First-principles data

formula, space group, case, method, remark, result, experimental value
GeSi2O6, "C222, No. 21", -1% [001] uniaxial strain, DFT (r2SCAN), doubtful, harmonic mean of the directional hole effective masses 2.776 m0, -
Pb3ZrHf2O9, "P4/mmm, No. 123", -, DFT (r2SCAN), doubtful: it includes the strain energy of another functional's geometry, ΔHf -2.70 eV atom⁻¹, -
ScRh3Co3P4, "Pm, No. 6", -1.2% [010] uniaxial strain, DFT-PBEsol, -, calculated energy band gap 0.00 eV, -
WTiO4, "Cmmm, No. 65", -, DFT-PBE, -, cell parameter a 6.686 angstrom; b lattice parameter 6.926 angstrom; unit-cell edge length c 2.874 angstrom; ρ_calc 7.378 g/cm3; ⟨dNN⟩ 1.991 angstrom; minimum distance from O to its nearest neighbors 1.972 angstrom, -
CuVSSe, "Pmm2, No. 25", +0.5% isotropic strain within the (001) plane, DFT (LDA), -, electronic density of states near the Fermi level (within about 0.2 eV) 0.441 states/eV per atom; mean carrier speed at the Fermi energy 2.544 10⁵ m/s; spin polarization near the Fermi level 99.03 %; maximum local spin moment 2.205 μB; energy difference ΔE with respect to the unstrained lattice 0.214 meV per atom; direction-averaged in-plane stress σip (positive for tension) 0.368 GPa, -
high cristobalite (silica), -, -1% isotropic strain within the (111) plane, PBE0@PBE, -, calculated min. direct gap 7.933 eV, "unstrained SiO2 (P42/mnm): optical gap 8.75 eV (single crystal, 290 K, optical absorption threshold)"
tetragonal PbTiO3, P4mm, -, DFT (r2SCAN), -, lowest optical phonon frequency at Γ (imaginary shown as negative) 96.58 cm-1, -
Pb3SeTe2, "C2/m, No. 12", "ordered, space group Immm", DFT-PBEsol, -, average volume per atom 31.8 Å3/atom, -
Mo4S7Se, Pm, -3% biaxial strain in the (001) plane, PBE+D3(BJ), -, distance from selenium to the furthest atom in its first coordination sphere 2.507 angstrom; out-of-plane strain normal to (001) 1.108 %, -
ordered Cd0.25Zn0.75Se, "Pmm2, No. 25", +2.4% isotropic strain within the (100) plane, DFT-PBE, -, average volume per atom 25.8 Å3/atom, -
HfTaNb4N6, Pm, "-3.6% uniaxial strain along [010], other dimensions held", DFT-PBEsol, doubtful: it relaxed to a cell whose proportions differ from the given one's by over 8%, electronic density of states near the Fermi level (within about 0.4 eV) 0.271 states/eV per atom; energy difference ΔE with respect to the unstrained lattice 28.76 meV per atom; axial stress under uniaxial loading (tensile positive) -24.86 GPa, -
ScSbSeTe2, "R3m, No. 160", -, DFT (LDA), -, bulk modulus 46 GPa, -
TiCd, "Pm-3m, No. 221", -, DFT (r2SCAN), -, ρ_calc 7.189 g/cm3; ⟨dNN⟩ 2.886 angstrom; cell parameter a 3.333 angstrom; shortest interatomic distance involving Cd 2.886 angstrom, -
CoWP, "Pnma, No. 62", shear strain of +4.5% between the [100] and [010] directions, r²SCAN+rVV10, "doubtful: the average over energy may be far from the value at the Fermi level itself, and can even change the other way", electronic density of states near the Fermi level (within about 0.4 eV) 0.592 states/eV per atom, -
Nb3Mo3Co7, R3m, +1% uniaxial strain along [0001], DFT-PBE, -, electronic density of states near the Fermi level (within about 0.4 eV) 1.290 states/eV per atom; energy difference ΔE with respect to the unstrained lattice 1.557 meV per atom; axial stress under uniaxial loading (tensile positive) 3.736 GPa, -
ordered BiSbS0.5Te2.5, "Pm, No. 6", +4.5% [100] uniaxial strain, PET-MAD-S 1.6+D3(BJ) (machine-learned potential), -, energy difference ΔE with respect to the unstrained lattice 8.013 meV per atom; axial stress under uniaxial loading (tensile positive) 1.744 GPa, -